crystal & space group & system & theory & remark & magnetic moment per atom [μB per atom] & experiment \\
\hline
FrVTe$_{2}$ (francium vanadium telluride) & C2/c & (100)-oriented surface, 11.3 Å thick layer & r²SCAN+D3(BJ)-ATM & - & 0.50 & - \\
FePd$_{3}$ intermetallic & I4/mmm & (100)-oriented surface, 5.8 Å thick layer & BLYP & - & 1.06 & - \\
CrTi$_{2}$Te$_{4}$ (chromium titanium telluride) & C2/m & (110)-oriented surface, 7.2 Å thick layer & TASK & - & 0.86 & - \\
ε-Fe$_{3}$Ge(10$\bar{1}$0) slab & - & 13.1 Å thick layer & DFT-HSE06 & - & 2.06 & - \\
YFe$_{2}$BSi(100) slab & I4mm & 7.4 Å thick layer & HISS & - & 0.93 & - \\
RuNi5 & Pmmn & (010) surface, 3.7 Å film & DFT-PBEsol & - & 0.44 & - \\
Co$_{3}$Ga intermetallic & I4/mmm & - & r²SCAN+rVV10 & - & 1.22 & - \\
CuC4N2H4Cl2 & C2/m & sheet, 2 layers & r²SCAN+D3(BJ)-ATM & - & 0.08 & - \\
FeCo$_{2}$Ge (iron cobalt germanide) & Fm$\bar{3}$m & - & BEEF-vdW & - & 1.36 & saturation moment per atom = 1.498 μB (polycrystal, saturation magnetization) \\
rhombohedral CrCl$_{3}$ & - & atomically thin sheet, 2-layer slab & DFT-r2SCAN & - & 0.75 & - \\
Mn$_{4}$GaAl$_{5}$ intermetallic & C2/m & (010)-oriented surface, 7.9 Å thick layer & DFT-PBEsol & - & 1.00 & - \\
Co$_{2}$Ag$_{2}$Cu intermetallic & R3m & - & DFT-PBEsol & - & 0.66 & - \\
NiBiO4 & I41md & (100) surface, 10.0 Å film & DFT-PBEsol & - & 0.10 & - \\
Fe$_{3}$PdPtNi$_{2}$ intermetallic & P$\bar{1}$ & - & DFT-PBEsol & - & 1.45 & - \\
VMnCoSi (vanadium manganese cobalt silicide) & F$\bar{4}$3m & - & optPBE-vdW & - & 0.23 & - \\
MnFeNiGa & F-43m & (110) surface, 6.0 Å film & DFT-PBEsol & doubtful & 0.92 & - \\